Computed values

Task: estimate the HSE06@PBE result for Al3BN4 (space group P-43m) (biaxially strained by +3.6% in the (001) plane, cell otherwise fixed).
Answer: theoretical energy band gap 4.39 eV

Task: estimate the GFN1-xTB (tight binding) result for WMo3S8 (space group Imm2) (+0.5% biaxial strain in the (010) plane) (remark: doubtful: it relaxed to a cell whose proportions differ from the given one's by over 8%).
Answer: conduction-band effective mass 0.81 m_e

Task: estimate the PBE result for GaBP2 (space group R3m).
Answer: wavenumber of the lowest-lying optical phonon at the Brillouin zone centre (negative if imaginary) 128.6 1/cm

Task: estimate the HSEsol result for the cadmium titanium nitride CdTiN2 (space group R-3m) (biaxially strained by +1.6% in the (0001) plane).
Answer: theoretical direct gap Eg,dir 2.134 eV

Task: estimate the PBEsol result for CoCuAl (space group F-43m) (remark: doubtful).
Answer: volume 13.7 A^3/atom

Q: What does GFN1-xTB (tight binding) give for zinc-blende SiGe (space group F-43m) (+1.8% shear strain between [110] and [001])?
A: The energy difference ΔE with respect to the unstrained lattice is 1.200 meV per atom and the shear stress σs is 0.876 GPa.

Q: What does PBEsol give for intermetallic Li2TiTa (space group Pmm2)?
A: The D(E) averaged from about 0.2 eV below to about 0.2 eV above EF is 0.683 states/eV per atom and the average electron speed at the Fermi level is 4.108 10⁵ m/s.

Task: estimate the SevenNet-l3i5 (machine-learned potential) result for In7P4As2Sb (space group Cm) (remark: without LO-TO splitting).
Answer: top zone-centre optical mode 320 1/cm

Task: estimate the r²SCAN result for beta-Ti3Au (space group Pm-3n) (remark: without LO-TO splitting).
Answer: top zone-centre optical mode 317 1/cm

Task: estimate the LDA result for CuCl2 (copper dichloride) (space group P-3m1).
Answer: D(E) averaged from about 0.2 eV below to about 0.2 eV above EF 1.184 states/eV per atom, average electron speed at the Fermi level 1.379 10⁵ m/s, spin polarization near the Fermi level -87.81 % and maximum local spin moment 0.497 μB
In experiments on CuCl2 (C2/m), the ordered moment is 0.5 μB (for Cu, at 2 K, by neutron diffraction, on a powder).

Task: estimate the r²SCAN result for intermetallic Fe3CoPd3Ni5 (space group Pmm2) (remark: doubtful: it includes the strain energy of another functional's geometry).
Answer: formation energy -0.09 eV/atom

Task: estimate the LDA result for the tungsten molybdenum nitride WMoN2 (space group P6_3/mmc) (uniaxially strained by +2% along [1-100]) (remark: doubtful).
Answer: energy difference ΔE with respect to the unstrained lattice 6.199 meV per atom